Simulation summary

At the r²SCAN+rVV10 level, Ca4N2S (Pnma) shows a ΔH_f of -1.47 eV/atom.
According to r2SCAN, La4CoSn (C2/m) has a ΔH_f of -0.37 eV/atom.
At the optB86b-vdW level, IrSb (P63/mmc) shows a ΔH_f of -0.13 eV/atom.
According to r2SCAN, Ni5O6 (C2/m) has a ΔH_f of -1.10 eV/atom.
According to r²SCAN+rVV10, CaI2·2H2O (C2/m) has a ΔH_f of -1.35 eV/atom.
According to r²SCAN+rVV10, chalcopyrite Ga0.5Al0.5As has a ΔH_f of -0.52 eV/atom.
According to r2SCAN, Hf5N4 (I4/m) has a ΔH_f of -1.70 eV/atom.
According to r2SCAN, Ba2MgAsP (Cmc2_1) has a ΔH_f of -1.23 eV/atom.
According to r2SCAN, NiAgBi2 (P-3m1) has a ΔH_f of 0.05 eV/atom.
According to r2SCAN, ordered Nb5Sn1.5Ge1.5 (Fmm2) has a ΔH_f of -0.37 eV/atom.
According to r²SCAN+rVV10, Y4C5 (Pbam) has a ΔH_f of -0.49 eV/atom.
Experimentally, CdSe (hexagonal, P63mc) has a formation enthalpy of -136 kJ/mol. At the r²SCAN+rVV10 level, zinc blende CdSe (F-43m) shows a ΔH_f of -0.73 eV/atom.
According to r2SCAN, KBa3N (P6_3/mmc) has a ΔH_f of -0.33 eV/atom.
At the r2SCAN level, Zr4Co2In5 (P2/m) shows a ΔH_f of -0.40 eV/atom.
At the r2SCAN level, Ni9SnSi2 (P4/mmm) shows a ΔH_f of -0.32 eV/atom.
According to r2SCAN, MnNi7As2 (I4/mmm) has a ΔH_f of -0.18 eV/atom.
According to r2SCAN, Y7Rh3 (P63mc) has a ΔH_f of -0.61 eV/atom.
At the r2SCAN level, LiPd4Zn8 (I4/mmm) shows a ΔH_f of -0.38 eV/atom.
According to r2SCAN, monoclinic fergusonite LuNbO4 has a ΔH_f of -3.43 eV/atom.
Measurements on HfSiO4 (I41/amd) find a formation enthalpy of -2050 kJ/mol, or -3.542 eV/atom (powder, 298 K, drop solution calorimetry). At the r2SCAN level, zircon-type HfSiO4 shows a ΔH_f of -3.45 eV/atom.
According to r2SCAN, Hf2Te (P6_3/mmc) has a ΔH_f of -0.50 eV/atom.
At the r2SCAN level, ScIr3B (Pm-3m) shows a ΔH_f of -0.70 eV/atom.
According to r2SCAN, GdZnSbO (P4/nmm) has a ΔH_f of -1.84 eV/atom.
At the r2SCAN level, ZrPdGe (Pnma) shows a ΔH_f of -0.95 eV/atom.